* In2Sc3N5 (space group #71), +3% biaxial strain parallel to (100): PBEsol volume 12.3 Å³/atom
* antifluorite lithium sulphide: PBEsol+D3(BJ) volume 14.5 Å³/atom [experiment: volume 15.62 Å³/atom (diffraction)]
* Ti5N4 (space group R-3m): PET-MAD-S 1.6 (machine-learned potential) volume 10.5 Å³/atom
* SnCd3STe3 (space group P3m1): HSE06 volume 34.0 Å³/atom
* ZnSn2PbS4 (space group #10): PET-OMat-S (machine-learned potential) volume 23.5 Å³/atom
* Nb4Ta3C2N5 (space group #160): MACE-MPA-0 (machine-learned potential) volume 11.1 Å³/atom
* GaNiPdTi (space group #216): r2SCAN volume 13.8 Å³/atom
* In3AgIr2Y3 (space group #189), under 8 GPa: PBEsol volume 19.7 Å³/atom